First-principles data

Calculations on simple cubic Sb (at 2 GPa) with GGA-PBE (remark: doubtful) yield a D(E) averaged from about 0.2 eV below to about 0.2 eV above E_F of 0.479 states/eV per atom.
Calculations on tetragonal SnMg₂SiN₄ (space group I4̄) (+0.8% uniaxial strain along [001]) with PET-OMAD-S+D3(BJ) (machine-learned potential) yield a volume per atom of 12.0 Å³/atom.
Calculations on trigonal NbMoN₂ (niobium molybdenum nitride) (space group P3̄m1) with MACE-MPA-0 (machine-learned potential) yield an incompressibility of 377 GPa.
Calculations on orthorhombic Ir-Pt compound Ir₇Pt (space group Cmmm) with PBEsol+SOC yield a D(E) averaged from about 0.2 eV below to about 0.2 eV above E_F of 1.053 states/eV per atom.
As measured, HgTe (F-43m) has a shear modulus of 14.7 GPa, a Young's modulus of 39.4 GPa (290 K, Hill average from single-crystal stiffnesses), a C11 of 59.7 GPa, a C12 of 36.6 GPa (zinc blende, 300 K), a C44 of 21.23 GPa (single crystal, 298 K) and a Poisson's ratio of 0.344 (isotropic average of measured elastic constants). With WC, we obtain for cubic HgTe (mercury telluride) (space group F4̄3m) a Hill-averaged shear modulus G_H of 13.69 GPa, a Young's modulus (Voigt–Reuss–Hill average) of 37.06 GPa, a C11 of 52.21 GPa, a C12 of 37.01 GPa, a C44 of 20.30 GPa and a Voigt-Reuss-Hill Poisson ratio ν_VRH of 0.353.
With SCAN, we obtain for tetragonal FeLa₂SiO₆ (space group P4/mmm) a net spin moment of 0.32 Bohr magnetons per atom.
Experiment gives MnNi3 (Pm-3m) an ordered moment of 3.18 μB (powder, for Mn, ordered, W = 0.905, neutron diffraction). Calculations on orthorhombic Mn-Ni compound MnNi₃ (space group Pmmm) with GGA-PBEsol yield a D(E) averaged from about 0.2 eV below to about 0.2 eV above E_F of 1.244 states/eV per atom, an average electron speed at the Fermi level of 2.017 10⁵ m/s, a spin polarization P close to the Fermi level of -28.32 % and a largest atomic spin magnetic moment of 3.260 Bohr magnetons.
Calculations on monoclinic SiGe₃O₈ (space group C2) (+2% uniaxial strain along [100]) with r²SCAN yield a volume per atom of 14.7 Å³/atom.
With AM05, we obtain for rock-salt ZrN (space group Fm-3m) a D(E) averaged from about 0.2 eV below to about 0.2 eV above E_F of 0.327 states/eV per atom and an average electron speed at the Fermi level of 10.34 10⁵ m/s.
Calculations on monoclinic In₄SeS₃ (space group Pm) (+3.6% shear strain between [001] and [010]) with GGA-PBEsol (remark: doubtful: the k-points may have missed a band edge, or a crossing of bands) yield an electron band mass of 0.32 m_0.
Calculations on tetragonal Cu₂CaSnSe₄ (copper calcium tin selenide) (space group I4̄2m) with GGA-PBE yield an electron band mass of 0.09 m_0.
In experiments on AlAs (P63/mmc), the bulk modulus is 73 GPa (NiAs type, high-pressure phase, extrapolated to zero pressure, EDXD). Calculations on NiAs-type AlAs with GGA-PBE yield an incompressibility of 83 GPa.
Calculations on TiSiC2 (space group P3m1) (-2% uniaxial strain along [0001]) with optB88-vdW yield a calculated band gap of 1.27 eV.
With vdW-DF-cx, we obtain for trigonal AuAgB₂C₂ (space group P3̄m1) (-3% biaxial strain in the (0001) plane, other dimensions held) a D(E) averaged from about 0.2 eV below to about 0.2 eV above E_F of 0.247 states/eV per atom.
Calculations on orthorhombic Pd₃NiSi₈ (palladium nickel silicide) (space group Pmmm) with MACE-MPA-0 (machine-learned potential) (remark: without LO-TO splitting) yield a highest-frequency Γ mode without LO–TO splitting of 311 1/cm.
With PET-OMat-S (machine-learned potential), we obtain for MgIn2TiS6 (space group R3) a ΔE_f of -0.88 eV per atom.
With HSE06@PBE, we obtain for 3R-MoS2 (space group R3m) (+2.25% biaxial strain in the (0001) plane, other dimensions held) a calculated smallest valence-to-conduction band gap at the same k-point of 1.989 eV.
With SevenNet-l3i5 (machine-learned potential), we obtain for cubic Be-Re-Ga compound Be₄ReGa (space group F4̄3m) (+3% uniaxial strain along [111]) a ΔE vs. the undeformed cell of -1.754 meV atom⁻¹ and a uniaxial stress (tension positive) of 0.193 GPa.
With GGA-PBE, we obtain for rhombohedral Pd-Pb-Sn compound Pd₅PbSn (space group R3m) a D(E) averaged from about 0.2 eV below to about 0.2 eV above E_F of 0.554 states/eV per atom.
With PBE+U, we obtain for monoclinic Mn₂Na₂B₂O₇ (space group Cc) a net spin moment of 0.61 Bohr magnetons per atom.
With GGA-PBE, we obtain for PtIrGeSi (space group Pmn21) a D(E) averaged from about 0.2 eV below to about 0.2 eV above E_F of 0.141 states/eV per atom.
Calculations on Mg6N2PSb (space group P4/mmm) with mBJ yield a direction-averaged hole mass m_h (harmonic mean) of 0.319 m_0.
Calculations on Pb8SSe4Te3 (space group P3m1) with GGA-PBE yield a calculated smallest valence-to-conduction band gap at the same k-point of 1.001 eV.
Calculations on CuPt-ordered Ga₂PAs (space group R3m) with GFN1-xTB (tight binding) (remark: without LO-TO splitting) yield a highest-frequency Γ mode without LO–TO splitting of 303 1/cm.